Computed values

formula & symmetry & system & functional & remark & result & observed \\
\hline
intermetallic SrHfPd2 & P4/mmm & - & GGA-PBEsol & - & electronic density of states near the Fermi level (within about 0.2 eV) 0.597 states/eV per atom; mean Fermi velocity ⟨vF⟩ 4.438 10⁵ m/s & - \\
ferroelectric orthorhombic HfO2 & - & +0.5% uniaxial strain along [100] & GGA-PBEsol & - & lowest zone-centre optic mode frequency (negative when imaginary) 119.7 cm⁻¹; Tr(κL)/3 at 300 K 10.90 W m⁻¹ K⁻¹; isotropic average of the lattice thermal conductivity tensor at 300 K in the absence of isotopic disorder 10.94 W m⁻¹ K⁻¹ & unstrained HfO2 (phase not stated): thermal conductivity = 1.73 W/(m K) (ceramic, density 9.0 g/cm3) \\
Cs3TeO4F & P-43m & +3% biaxial strain in the (111) plane, other dimensions held & GGA-PBEsol & - & lowest zone-centre optic mode frequency (negative when imaginary) 40.22 cm⁻¹; ⟨ε∞⟩ 2.537; orientationally averaged refractive index in the long-wavelength limit 1.593; birefringence (ne − no) 0.001 & - \\
gold nickel antimonide AuNiSb & F-43m & - & GGA-PBEsol & - & volume per atom 17.9 Å^3/atom & - \\
strontium tin selenide Sr2SnSe3 & P-3m1 & - & HSE12s & - & computed direct gap Eg,dir 1.908 eV & - \\
titanium platinum telluride Ti6PtTe2 & P-62m & - & PET-OMat-S (machine-learned potential) & - & G_VRH 45.74 GPa; polycrystalline Young's modulus (Hill) 121.6 GPa; elastic constant C11 187.6 GPa; elastic constant C12 96.36 GPa; elastic constant C13 90.66 GPa; elastic constant C33 147.1 GPa & - \\
Re2Al & I4/mmm & - & BLYP & - & electronic density of states near the Fermi level (within about 0.2 eV) 0.504 states/eV per atom & - \\
ilmenite-type MnNiO3 & R-3 & - & LDA & - & computed electronic band gap 0.57 eV & MnNiO3 (rhombohedral, R-3): band gap = 2.2 eV (nanostructure, UV-visible absorption) \\
cobalt aluminum germanide Co2AlGe & P4/mmm & - & PBEsol+SOC & - & net spin moment 0.29 μB/atom & - \\
H5NBr2 & Imm2 & - & r2SCAN+D3(BJ) & without LO-TO splitting & top zone-centre optical mode 3289 cm⁻¹ & - \\
CsKCaBrI3 & Imm2 & - & r²SCAN & - & volume per atom 46.3 Å^3/atom & - \\
rutile-type TaO2 & - & - & r²SCAN & - & mass density 10.07 g/cm³; mean nearest-neighbour (NN) spacing 2.003 Å; cell length a 4.961 Å; lattice constant c 2.855 Å; mean distance d_avg of the 6 nearest atoms from the Ta site 2.050 Å & density = 10 g/cm³ (tetragonal, 298 K), a = 4.709, c = 3.065 Å (tetragonal) \\